First-principles data

Compound	Space group	Case	Functional	Remark	Result	observed
Ca2Ti2MnO8	C2/m, #12	+1% biaxial strain in the (001) plane	PBEsol	-	unit-cell parameter a 11.14 Å; unit-cell parameter b 6.087 Å; c-axis length 4.890 Å; ρ 3.845 g cm⁻³; mean nearest-neighbour (NN) spacing 1.957 Å; d_min(Ti–first shell) 1.903 Å	-
GeBi3SbTe7	P3m1, #156	+1.2% uniaxial strain along [11-20]	rev-vdW-DF2	-	V/N 33.0 Å³/atom	-
SnGeO4	I4_1md, #109	-	PBE0	-	calculated minimum direct band gap 3.595 eV	-
pyrite-type OsSe2	-	-3.6% biaxial strain in the (001) plane, other dimensions held	r2SCAN	-	N(E) within ~0.4 eV of EF 0.057 states/eV per atom	-
Ti3Cr2N5	C2/m, #12	+1.6% biaxial strain in the (010) plane, other dimensions held	rVV10	-	N(E) within ~0.2 eV of EF 0.400 states/eV per atom; spin polarization near EF -16.42 %; maximum spin magnetic moment on a single atom 2.202 Bohr magnetons	-
InGaAlSb3	Imm2, #44	+1.5% shear strain between [010] and [100]	PET-OMat-S (machine-learned potential)	-	wavenumber of the lowest-lying optical phonon at the Brillouin zone centre (negative if imaginary) 43.35 cm⁻¹	-
SnGeSi2O8	P2/m	-	r2SCAN	-	hole effective mass (harmonic mean over directions) 1.374 m_e	-
OsTeSe	Pmn2_1, #31	-	PBEsol	-	E_f -0.13 eV atom⁻¹	-
Li2TaVO6	R3, #146	+2% uniaxial strain along [0001]	PBEsol	-	calculated energy band gap 2.40 eV	-
ZrTaNb2N4	Pmm2, #25	-1.2% biaxial strain in the (001) plane	PBEsol	-	calculated energy band gap 0.00 eV	-
cubic InP	F-43m, #216	-	WC	doubtful: it includes the strain energy of another functional's geometry	ΔE relative to the WZ phase -5.20 meV/atom	-
Ge3Si2	R-3m, #166	-2.4% biaxial strain in the (0001) plane	GFN1-xTB (tight binding)	-	strain energy Es 14.00 meV/atom; mean biaxial stress (tension positive) -4.114 GPa	-
2H-CuInO2	-	+1.2% biaxial strain in the (0001) plane	PBE	without LO-TO splitting	highest phonon wavenumber at q = 0 (without LO–TO splitting) 673 cm⁻¹	unstrained CuInO2 (3-layer polytype, R-3m): highest zone-centre phonon 678 cm⁻¹ (powder, Raman)
In3Al3P3Sb2As	Pmm2	-	r2SCAN	-	calculated energy band gap 0.17 eV	-
Fe4Ni	Fmmm, #69	-	EAM (force field)	-	V/N 11.5 Å³/atom	-
CuZn5O6	Cm, #8	-	r2SCAN	doubtful	N(E) within ~0.4 eV of EF 0.176 states/eV per atom; spin polarization near EF -91.31 %	-